{"formula": "Be₂SeI₂", "sg": "I4̄m2, no. 119", "xc": "r2SCAN meta-GGA", "atomic volume [Å^3/atom]": 26.4}
{"formula": "ferric oxide (Fe₂O₃)", "sg": "C2/m, no. 12", "xc": "r2SCAN meta-GGA", "atomic volume [Å^3/atom]": 10.9, "experiment": "Fe2O3 (R-3c): volume 10.04 Å³/atom (diffraction)"}
{"formula": "LaBi₂I₅", "sg": "P2₁/m, no. 11", "xc": "r2SCAN+rVV10", "atomic volume [Å^3/atom]": 40.6}
{"formula": "lead iodide (PbI₂)", "sg": "C2/m, no. 12", "xc": "DFT (PBE)", "atomic volume [Å^3/atom]": 49.6, "experiment": "PbI2 (R-3m): volume 41.84 Å³/atom (diffraction)"}
{"formula": "NaTl₂Fe₃O₆", "sg": "P1, no. 1", "xc": "r2SCAN meta-GGA", "atomic volume [Å^3/atom]": 17.2}
{"formula": "Re₅OsC₂", "sg": "P3̄m1, no. 164", "xc": "r2SCAN meta-GGA", "atomic volume [Å^3/atom]": 12.3}
{"formula": "CoPa₂O₆", "sg": "C2/c, no. 15", "xc": "r2SCAN+U", "atomic volume [Å^3/atom]": 12.5}
{"formula": "LiCaCu₂P₂", "sg": "P3̄m1, no. 164", "xc": "r2SCAN meta-GGA", "atomic volume [Å^3/atom]": 15.3}
{"formula": "ReFeAl₂", "sg": "P4/nmm, no. 129", "xc": "r2SCAN meta-GGA", "atomic volume [Å^3/atom]": 13.1}
{"formula": "Sr₅CaSn₃", "sg": "Imm2, no. 44", "xc": "DFT (PBE)", "atomic volume [Å^3/atom]": 42.1}
{"formula": "NaFePd2O6", "sg": "C2/m", "xc": "r2SCAN+U", "atomic volume [Å^3/atom]": 12.4}
{"formula": "TlRuO₄", "sg": "C2/c, no. 15", "xc": "r2SCAN meta-GGA", "atomic volume [Å^3/atom]": 12.5}
{"formula": "double perovskite BaNdCo₂O₆", "xc": "DFT (PBE)", "atomic volume [Å^3/atom]": 11.5}
{"formula": "LiZnAuO₂", "sg": "R3m, no. 160", "xc": "r2SCAN+rVV10", "atomic volume [Å^3/atom]": 12.3}
{"formula": "Os₄Pt₄In₂P", "sg": "P4/mmm, no. 123", "xc": "r2SCAN meta-GGA", "atomic volume [Å^3/atom]": 15.6}
{"formula": "Ba₇NbSi₂N₉", "sg": "P2₁/m, no. 11", "xc": "r2SCAN meta-GGA", "atomic volume [Å^3/atom]": 19.1}
{"formula": "SrGe₆", "sg": "Cmcm, no. 63", "xc": "r2SCAN meta-GGA", "atomic volume [Å^3/atom]": 23.4}
{"formula": "Bi₂NiO₆", "sg": "P4₂/mnm, no. 136", "xc": "r2SCAN+U", "atomic volume [Å^3/atom]": 12.6}
{"formula": "LiNb₄S₈", "sg": "R3m, no. 160", "xc": "r2SCAN meta-GGA", "atomic volume [Å^3/atom]": 19.5}
{"formula": "GdSI", "sg": "Pmmn, no. 59", "xc": "DFT (PBE)", "atomic volume [Å^3/atom]": 39.9}
{"formula": "La₄O₄(O₂)F₂", "sg": "Cmm2, no. 35", "xc": "r2SCAN meta-GGA", "atomic volume [Å^3/atom]": 16.7}
{"formula": "Li₂Fe₅S₈", "sg": "C2/m, no. 12", "xc": "r2SCAN meta-GGA", "atomic volume [Å^3/atom]": 17.1}
{"formula": "cubic BaZrO3", "sg": "Pm-3m", "xc": "r2SCAN meta-GGA", "atomic volume [Å^3/atom]": 14.9, "experiment": "volume 14.73 Å³/atom (diffraction)"}
{"formula": "SbBO3", "sg": "Pc", "xc": "r2SCAN+D4", "atomic volume [Å^3/atom]": 13.8}